{"formula": "Rb2LiBiCl6", "sg": "P4/mmm, #123", "xc": "PBE", "hole mass (harmonic mean over directions) [m_e]": 2.077}
{"formula": "Ga3PAs2", "sg": "P3m1, #156", "xc": "LDA", "lattice constant a [Å]": 3.917, "lattice constant c [Å]": 9.599, "density [g/cm³]": 5.077, "mean distance to the nearest neighbour [Å]": 2.381}
{"formula": "PbPdS2", "sg": "Imma, #74", "case": "pressurized to 8 GPa", "xc": "PBEsol", "volume [Å³ per atom]": 19}
{"formula": "BaFeO3", "sg": "P63/mmc, #194", "xc": "r2SCAN", "net magnetic moment [μB per atom]": 0.4, "observed": "BaFeO3 (cubic perovskite, Pm-3m): saturation moment per atom = 0.7 μB (powder, in a saturating field, magnetisation)"}
{"formula": "Mo3CrN4", "sg": "P-3m1, #164", "case": "P3m1 site ordering, fraction of unlike pairs = 12%", "xc": "PBEsol", "lattice constant a [Å]": 2.800, "lattice constant c [Å]": 10.99, "density [g/cm³]": 8.810, "mean distance to the nearest neighbour [Å]": 2.106}
{"formula": "K2Na2H4SeS3", "sg": "Cm", "case": "+6.75% shear strain between [100] and [010]", "xc": "PET-OMAD-S+D3(BJ) (machine-learned potential)", "energy relative to the unstrained cell [meV/atom]": 6.041, "shear stress [GPa]": 1.435}
{"formula": "BaSrHf2O6", "sg": "Pmm2, #25", "case": "(100)-plane biaxial strain: +3%, cell clamped out of plane", "xc": "PBE+rVV10L", "remark": "doubtful", "hole mass (harmonic mean over directions) [m_e]": 1.666}
{"formula": "PbSe (lead selenide)", "case": "2D sheet", "xc": "PBEsol", "electron affinity [eV]": 3.3}
{"formula": "InBGe", "sg": "P63/mmc, #194", "xc": "PBEsol", "volume [Å³ per atom]": 18}
{"formula": "titanium dioxide-II", "xc": "PBEsol", "shear modulus (Hill average) [GPa]": 88.26, "Young's modulus (Hill average) [GPa]": 233.9, "Poisson's ratio (Hill average)": 0.325, "longitudinal speed of sound in a polycrystal [km/s]": 8.845, "transverse speed of sound in a polycrystal [km/s]": 4.505, "observed": "TiO2 (phase not stated): Young's modulus = 288 GPa (polycrystal, 298 K); TiO2 (rutile, P42/mnm): shear modulus = 109.48 GPa (single crystal, 298 K, Hill average from single-crystal constants, Brillouin scattering), Poisson's ratio = 0.29 (isotropic polycrystalline average), longitudinal speed of sound = 9.21 km/s, transverse speed of sound = 5.04 km/s (isotropic polycrystalline average)"}
{"formula": "θ-Al2O3", "sg": "C2/m", "case": "+0.5% uniaxial strain along [010]", "xc": "PET-OMAD-S (machine-learned potential)", "energy relative to the unstrained cell [meV/atom]": 0.262, "uniaxial stress, positive in tension [GPa]": 1.746}
{"formula": "NiNbPAs", "sg": "Pnma, #62", "xc": "PBE", "lattice constant a [Å]": 5.513, "lattice constant b [Å]": 3.473, "lattice constant c [Å]": 12.35}
{"formula": "Li2SeO", "sg": "P-6m2, #187", "xc": "SevenNet-0 (machine-learned potential)", "remark": "doubtful: it relaxed to a cell whose proportions differ from the given one's by over 8%", "elastic constant C44 [GPa]": 6.87}
{"formula": "Ta3NbO10", "sg": "Pm", "case": "-3.6% biaxial strain in the (010) plane, other dimensions held", "xc": "HSE06@PBE", "theoretical smallest direct gap [eV]": 4.622}
{"formula": "CsK3Cl4", "sg": "R-3m, #166", "xc": "PBE", "volume [Å³ per atom]": 35}
{"formula": "CuScF4", "sg": "R-3m, #166", "xc": "revPBE", "formation energy [eV per atom]": -2.7}